Computed values

Crystal, Space group, Case, Functional, Result, lab value
tetragonal Sr4Mg3Al (110) surface, P4/mmm, 14.3 Å film, PBEsol, E_vac − E_F 2.8 eV, -
Co, Fm-3m, -, r2SCAN+rVV10, electronic DOS in a window of about ±0.4 eV centered on the Fermi energy 0.729 states/eV per atom; spin polarization near the Fermi level -65.48 %; maximum site-projected spin moment 1.922 μB, "Co (cubic close-packed (fcc), nanocrystalline, Fm-3m): ordered moment = 1.8 μB (film, 21.6 nm, for Co, 300 K, SQUID magnetometry)"
rhombohedral La3P2 (11-20) surface, R-3m, 4.1 Å film, PBEsol, electronic DOS in a window of about ±0.2 eV centered on the Fermi energy 1.310 states/eV per atom, -
orthorhombic In4GaP4Sb (010) surface, Imm2, 8.4 Å film, HSE06, IP 4.9 eV, -
tetragonal HfAuIn (110) surface, I4/mmm, 7.2 Å film, r2SCAN+SOC, E_vac − E_F 4.3 eV, -
hexagonal Ta3V2CN4, P-6m2, -, HISS, electronic DOS in a window of about ±0.4 eV centered on the Fermi energy 0.271 states/eV per atom, -
trigonal TlNiGaF6 (11-20) surface, P312, 7.8 Å film, r2SCAN+rVV10, electron affinity χ 4.2 eV, -
orthorhombic HfSe5, Cmcm, -, r2SCAN+D3(BJ), formation energy -0.8 eV per atom, -